Computed values

Crystal	Space group	Method	Atomic volume [Å³ per atom]	lab value
zircon-type DyVO4	-	MACE-MPA-0 (machine-learned potential)	14	volume = 13.42 Å³/atom (diffraction)
monoclinic Cu2CdSiSe2Te2	No. 5	HISS+SOC	25	-